First-principles data

Task: estimate the HSE06 result for BaB2C4 [Ama2].
Answer: computed band-gap energy 0.00 eV

Q: What does r2SCAN give for Tm2TeS2 [P-3m1] (remark: 4f moments left out)?
A: The magnetization M is 0.00 Bohr magnetons per atom.

Task: estimate the r2SCAN result for Gd₂Os₂O₁₁ [I4/mmm].
Answer: computed band-gap energy 0.27 eV

Task: estimate the r2SCAN result for CaMg₂P₂ [P3̄m1] (treated as non-magnetic).
Answer: formation enthalpy -1.15 eV/atom

Q: What does r2SCAN with independent particles and HSE06's gap, at 589 nm give for LiAg2IrF6 [R-3] (gap: HSE06, wavelength: 589, thickness: 500)?
A: The n at 589 nm (for ħω < direct Eg) is 1.77 and the optical birefringence at λ = 589 nm (provided ħω is below the direct bandgap) is 0.009.

Task: estimate the PBE result for EuBeSiO4 [Cc].
Answer: computed lowest direct bandgap 0.33 eV

Task: estimate the an optimally tuned hybrid (PBE-based) result for W₃Se₂Br₁₂ [C2/m].
Answer: short-range HFX fraction αSR (tuned) 8.9 % and spread Ω of the Wannier function used in the optimal tuning 3.00 Å²

Q: What does r2SCAN give for Mg₃Ni₂Al [Fd3̄m]?
A: The cell volume per atom is 15.6 Å³ per atom.

Q: What does r2SCAN+U give for Ca2Hg2FeO5 [R3m]?
A: The volumetric mass density is 6.41 g/cm^3 and the E_hull (compound itself excluded from the hull) is 36 meV/atom.

Task: estimate the r2SCAN result for SrBe(CN₂)₂ [I4̄2d].
Answer: magnetization M 0.00 Bohr magnetons per atom

Q: What does r2SCAN+rVV10 give for Zr₂SiN₃Cl₃ [P31m]?
A: The magnetization M is 0.00 Bohr magnetons per atom.

Q: What does G0W0 with the Wannier-Mott model (from r2SCAN) give for MgGaSe₂Br [P3m1]?
A: The lowest direct exciton energy (G0W0+BSE) is 2.58 eV.

Q: What does HSE06 give for BiSeBr (bismuth selenide bromide) [P3m1]?
A: The computed lowest direct bandgap is 1.87 eV.
Measurements on BiSeBr (Pnma) find a smallest direct gap of 1.54 eV (film, room-temperature photoluminescence peak).

Q: What does r2SCAN give for CdInI₃ [Cmcm]?
A: The cell volume per atom is 37.4 Å³ per atom.

Task: estimate the r2SCAN result for MnRhSb [F4̄3m] (remark: the magnetic order is undecided).
Answer: Js 0.76 T, abs(P(EF)) 5 % and FM stabilisation energy against the most favourable competing order 3 meV per magnetic atom
Measurements on MnRhSb (F-43m) find a saturation moment per atom of 1.21 μB (C1_b half-Heusler).

Q: What does r2SCAN+U give for LiNiFeV₂O₈ [P1]?
A: The E_hull (compound itself excluded from the hull) is 17 meV/atom.

Q: What does PBE give for CoCl₂ (cobalt dichloride) [R3̄m]?
A: The largest local moment is 2.51 μ_B, the Js is 0.00 T and the FM stabilisation energy against the most favourable competing order is -1 meV per magnetic atom.
As measured, it has an ordered moment of 3 μB (rhombohedral, for Co, neutron diffraction).

Task: estimate the r2SCAN+U result for Ba₃Mn₂O₅ [C2/m].
Answer: formation enthalpy -2.33 eV/atom

Q: What does HSE06 give for LiMo2S4F [R-3m]?
A: The computed band-gap energy is 1.52 eV.

Task: estimate the r2SCAN+U result for MnVSiO5 [Cc].
Answer: formation enthalpy -2.61 eV/atom

Task: estimate the r2SCAN result for Mg₄Ir₄GaP [C2].
Answer: formation enthalpy -0.58 eV/atom

Task: estimate the r2SCAN+U result for Mn2SbO6 [P42/mnm].
Answer: computed band-gap energy 0.00 eV

Task: estimate the HSE06 result for POBr₃ (phosphoryl bromide) [Pnma].
Answer: computed band-gap energy 4.42 eV

Q: What does r2SCAN+rVV10 give for Ru2O5 [C2/c]?
A: The largest local moment is 0.95 μ_B, the Js is 0.00 T, the abs(P(EF)) is 0.0 % and the FM stabilisation energy against the most favourable competing order is -100 meV per magnetic atom.